Calculated properties

L21 ThAu₂In
functional: r2SCAN meta-GGA
calculated energy band gap: 0.00 eV

tetragonal cesium zinc phosphide CsZnP (P4/nmm, tetragonal)
functional: HSE06 hybrid DFT
calculated energy band gap: 0.83 eV

monoclinic indium gallium nitride In₃GaN₄ (Cm, monoclinic)
functional: HSE06 hybrid DFT
calculated energy band gap: 1.06 eV

tetragonal lanthanum lead telluride La₂PbTe (P4/mmm, tetragonal)
functional: HSE06 hybrid DFT
calculated energy band gap: 0.00 eV

ZnSc₂S₄ thiospinel
functional: HSE06 hybrid DFT
calculated energy band gap: 1.57 eV
experiment: optical gap 2.1 eV (at 300 K, by optical measurement)

triclinic yttrium tantalum molybdenum oxide Y₁₆TaMo₁₅O₄₈ (P-1, triclinic)
functional: HSE06 hybrid DFT
calculated energy band gap: 1.20 eV

orthorhombic TaMo₃B₂C₂ (Amm2, orthorhombic)
functional: r2SCAN meta-GGA
calculated energy band gap: 0.00 eV

CaSnO3 (Pnma)
functional: an optimally tuned hybrid with spin-orbit coupling
calculated energy band gap: 5.11 eV
experiment: band gap 4.6 eV (powder, diffuse reflectance)